In experiments on LiNiPO4 (Pnma), the volume is 9.81 Å³/atom (diffraction). When olivine-type lithium nickel phosphate is calculated with r2SCAN+D4, the volume per atom is 9.6 Å³ per atom.
In experiments on K3NaSe8Sn3 (tetragonal), the band gap is 2.2 eV. When tetragonal K3NaSe8Sn3 in P4/nbm (on the r2SCAN+rVV10 structure) is calculated with HSE06, the calculated bandgap energy is 2.42 eV.
In the lab, BLi2Pd3 (P4332) shows a Debye temperature of 228 K (from the heat capacity). We ran r2SCAN on cubic BLi2Pd3 in P4332 and found that its P-wave velocity is 4.79 km s⁻¹, its transverse sound velocity v_t is 2.08 km s⁻¹ and its characteristic Debye temperature Θ is 293 K.
When orthorhombic Au3Y in Pmmn is calculated with PBE, the formation energy is -0.73 eV atom⁻¹.
Experimentally, PtSb2 (Pa-3) has a C44 of 59 GPa (pyrite, single crystal, 298 K, ultrasonic pulse-echo). When geversite (platinum diantimonide) is calculated with PBE, the elastic tensor component C33 is 210 GPa, the elastic tensor component C44 is 44.3 GPa and the elastic tensor component C66 is 44.3 GPa.
When LiCrGe2O6 in P21/c is calculated with r2SCAN, the bulk elastic modulus is 111 GPa.
When monoclinic I5LaO16V in P21/c is calculated with HSE06, the calculated direct gap E_g^dir is 3.76 eV.
We ran AM05 on CsCl-type CsBr in Pm-3m and found that its volume per atom is 40.8 Å³ per atom.